Simulation summary

With HSE06+D3, we obtain for InBS2 (I4/mcm) a theoretical energy band gap of 1.0 eV.
With DFT-r2SCAN, we obtain for cubic ReO3 (Pm-3m) a ΔHf of -1.8 eV/atom. In experiments on it, the formation enthalpy is -605.4 kJ/mol.
Calculations on rhombohedral InGeF6 (R-3) with r2SCAN+rVV10 yield a ΔHf of -2.5 eV/atom.
With DFT-r2SCAN, we obtain for tetragonal Co2LuSi2 (P4/nmm) a phonon contribution to the resistivity at T = 300 K along the best-conducting axis of 40.75 μΩ·cm.
Calculations on monoclinic Ti2LiN3 (C2/c) with DFT-r2SCAN yield a bulk modulus K of 209 GPa.
With r2SCAN+U, we obtain for orthorhombic Cu2La2O5 (Pbam) a shear modulus of 59 GPa and a modulus of elasticity of 154 GPa.
Calculations on (SF3)(BF4) (R3) with BSE on r2SCAN yield a linear dichroism at the S 1s absorption edge of 2.15 Mb and a BSE depth of the lowest-energy S K-edge XAS peak below the CBM of 8.1 eV.
With DFT-r2SCAN, we obtain for monoclinic VTaLa2O8 (Cm) an ion-clamped dielectric constant (r²SCAN) of 5.42.
Calculations on tetragonal lanthanum orthovanadate (I4_1/amd) with DFT-r2SCAN yield an atomic volume of 15 A^3/atom. Measurements on LaVO4 (P21/c) find a volume of 13.91 Å³/atom (diffraction).
Calculations on tetragonal InMg2SbN4 (I-42m) with DFT-r2SCAN yield a shear modulus of 64 GPa and a modulus of elasticity of 166 GPa.
Calculations on rock-salt CaTe (Fm-3m) with DFT-HSE06 yield a theoretical minimum direct band gap of 3.54 eV.
Calculations on orthorhombic VCs2SbO6 (Pnma) (temperature: 300) with derived from AMSET without the carriers' screening of phonons (r2SCAN's bands fitted to HSE06's, with spin-orbit coupling), and from the phonons' Boltzmann equation (r2SCAN) yield an n-type zT_max at 900 K with κ_lat extrapolated from 300 K of 0.25.